Calculated properties

rev-vdW-DF2 predicts that SiSb2Te4 [R-3m] (ordered, space group R-3m, 20% unlike pairs) has a density of states within about 0.4 eV of the Fermi level of 0.363 states/eV per atom and an energy relative to the R-3m order with 40% unlike pairs of 20.37 meV/atom.
DFT (PBEsol) predicts that SnLaO2Br [Cm] has an energy relative to the I4mm order of 26.07 meV/atom and a hole mass (harmonic mean over directions) of 1.084 m_e.
rigid-ion Morse (force field) predicts that MgGe2O5 [Cmcm] has a volume of 11 Å³/atom.
r2SCAN+D3(BJ) gives W3TaSe6Te2 [P-6m2] a lattice constant a of 3.352 Å, a lattice constant c of 27.00 Å, a density of 9.237 g/cm³ and a mean distance to the nearest neighbour of 2.601 Å.
hybrid DFT (HSE06) predicts that Bi4Au3La3 [I-43d] (under 0.5 GPa) has a volume of 28 Å³/atom.
DFT-LDA predicts that PtAu2Cu4 [Cmmm] has a density of states within about 0.2 eV of the Fermi level of 0.321 states/eV per atom.
r2SCAN+rVV10 gives C11H8BrN3O [P-1] (remark: doubtful) a mean electron mass of 3.31 m_e.
PET-MAD-S 1.6 (machine-learned potential) predicts that In2Ta3Se6 [R32] (remark: without LO-TO splitting) has a top optical phonon of 257 cm-1.
DFT (r2SCAN) predicts that Sn2Cu4Sr [I4/mcm] (biaxially strained by +2.4% in the (001) plane) has a lattice constant a of 8.379 Å, a lattice constant c of 7.659 Å, a density of 7.154 g/cm³, a mean distance to the nearest neighbour of 2.630 Å, a shortest distance from Sn to its first shell of neighbours of 2.628 Å and a longest distance from Sn to its first shell of neighbours of 2.775 Å. In the lab, unstrained Sn2Cu4Sr (I4/mcm) shows a = 8.176, c = 7.799 Å (single crystal, diffraction).
WC predicts that Rb2CsRuF6 [Fm-3m] (remark: doubtful: the average over energy may be far from the value at the Fermi level itself, and can even change the other way) has a density of states within about 0.2 eV of the Fermi level of 0.817 states/eV per atom.
r2SCAN+rVV10 predicts that SnGeSTe [Pm] (uniaxially strained by +3% along [010]) has a volume of 27 Å³/atom.
vdW-DF2 predicts that IrPt [I41/amd] has an energy of formation of 0.1 eV/atom.
r2SCAN+D3(BJ) gives C5H3BrN2Te2 [P1] (under 4 GPa) (remark: doubtful) a mean electron mass of 0.29 m_e.
DFT (r2SCAN) gives Ni2AgAl4 [R-3m] a density of states within about 0.2 eV of the Fermi level of 0.400 states/eV per atom.
B3PW91 gives MgP2 [Cmce] a calculated smallest direct gap of 1.863 eV.
DFT (PBEsol) gives Mn3Fe9Co2Ni [Cm] (remark: doubtful) a lattice constant a of 4.199 Å, a lattice constant b of 7.272 Å, a lattice constant c of 10.06 Å, a density of 9.212 g/cm³, a mean distance to the nearest neighbour of 2.400 Å and a β of the conventional cell of 98.01 °.